{"formula": "RuO2", "sg": "I4_1/amd, #141", "xc": "DFT-r2SCAN", "formation energy [eV/atom]": -0.97, "experimental value": "RuO2 (P42/mnm): formation enthalpy = -313.5 kJ/mol (298.15 K, solid-electrolyte emf with measured heat capacities)"}
{"formula": "Ni3RuSb3", "sg": "P6_122, #178", "xc": "r2SCAN+rVV10", "formation energy [eV/atom]": -0.17}
{"formula": "Ni2NbO5", "sg": "P1, #1", "xc": "r2SCAN+U", "formation energy [eV/atom]": -1.88}
{"formula": "YPdRuO5", "sg": "Pnma, #62", "xc": "DFT-r2SCAN", "formation energy [eV/atom]": -1.74}
{"formula": "Ir5In", "sg": "P2/m, #10", "case": "no spin", "xc": "DFT-r2SCAN", "formation energy [eV/atom]": 0.04}
{"formula": "ZrSe4", "sg": "P-1, #2", "xc": "r2SCAN+rVV10", "formation energy [eV/atom]": -0.97}
{"formula": "GaTi3N4", "sg": "R3m, #160", "xc": "DFT-r2SCAN", "formation energy [eV/atom]": -1.44}
{"formula": "MoTcP2", "sg": "P6_3/mmc, #194", "xc": "DFT-r2SCAN", "formation energy [eV/atom]": -0.61}
{"formula": "V5CrGa3N3", "sg": "P31m, #157", "xc": "DFT-r2SCAN", "formation energy [eV/atom]": -0.79}
{"formula": "Ba5C2F2", "sg": "I4/mmm, #139", "xc": "DFT-r2SCAN", "formation energy [eV/atom]": -1.39}
{"formula": "MgBeH4", "sg": "Pnma, #62", "xc": "DFT-r2SCAN", "formation energy [eV/atom]": -0.15}
{"formula": "FeTe", "sg": "C2/m, #12", "xc": "r2SCAN+rVV10", "formation energy [eV/atom]": -0.06}
{"formula": "Sr2NiGa5Si", "sg": "P6_3/mmc, #194", "xc": "DFT-r2SCAN", "formation energy [eV/atom]": -0.34}
{"formula": "HfNbNi2", "sg": "R-3m, #166", "case": "no spin", "xc": "DFT-r2SCAN", "formation energy [eV/atom]": -0.28}
{"formula": "Fe3Cu5", "sg": "C2/m, #12", "xc": "DFT-r2SCAN", "formation energy [eV/atom]": 0.02}
{"formula": "Ti6MnGe", "sg": "F4132", "xc": "DFT-r2SCAN", "formation energy [eV/atom]": -0.25}
{"formula": "BaCu2NbN3", "sg": "Cmc2_1, #36", "case": "no spin", "xc": "DFT-r2SCAN", "formation energy [eV/atom]": -0.58}
{"formula": "TiVGe", "sg": "P-62m, #189", "xc": "revTPSS", "formation energy [eV/atom]": -0.58}
{"formula": "LaBi3O6", "sg": "C2/c", "xc": "r2SCAN+rVV10", "formation energy [eV/atom]": -1.95}
{"formula": "Hf3P2S3", "sg": "C2/m, #12", "xc": "r2SCAN+rVV10", "formation energy [eV/atom]": -1.40}
{"formula": "YWO4", "sg": "P2/c, #13", "xc": "r2SCAN+U", "formation energy [eV/atom]": -2.98}
{"formula": "CsBa2Au2Bi", "sg": "P-3m1, #164", "xc": "r2SCAN+rVV10", "formation energy [eV/atom]": -0.75}
{"formula": "NbMn2C2", "sg": "P-3, #147", "xc": "r2SCAN+rVV10", "formation energy [eV/atom]": 0.01}
{"formula": "CsIn(AsO4)F", "sg": "Pna2_1, #33", "xc": "HSEsol", "formation energy [eV/atom]": -1.92}
{"formula": "CuCd4O5", "sg": "P-1", "xc": "r2SCAN+U", "formation energy [eV/atom]": -1.17}
{"formula": "NiSc2O4", "sg": "P4_122, #91", "xc": "r2SCAN+U", "formation energy [eV/atom]": -3.09}
{"formula": "Sc2Te2S", "sg": "Fdd2, #43", "xc": "r2SCAN+rVV10", "formation energy [eV/atom]": -1.65}
{"formula": "W3Ge", "sg": "P4/nmm, #129", "xc": "DFT-r2SCAN", "formation energy [eV/atom]": 0.06}
{"formula": "Pa3Cr2Si3", "sg": "Cmcm, #63", "xc": "DFT-r2SCAN", "formation energy [eV/atom]": -0.42}
{"formula": "AlHf2O3", "sg": "Cmcm, #63", "xc": "DFT-r2SCAN", "formation energy [eV/atom]": -2.88}
{"formula": "Mn2ZnSn", "sg": "Cmcm, #63", "xc": "r2SCAN+rVV10", "formation energy [eV/atom]": -0.04}
{"formula": "Bi2IrO6", "sg": "R-3, #148", "xc": "DFT-r2SCAN", "formation energy [eV/atom]": -0.94}